DFT results

## hexagonal Ni2In (P63/mmc), at 8 GPa
DFT (PBE) results
volume: 13 Å³ per atom
lab value: Ni2In (P63/mmc) at ambient pressure: volume 13.56 Å³/atom (diffraction)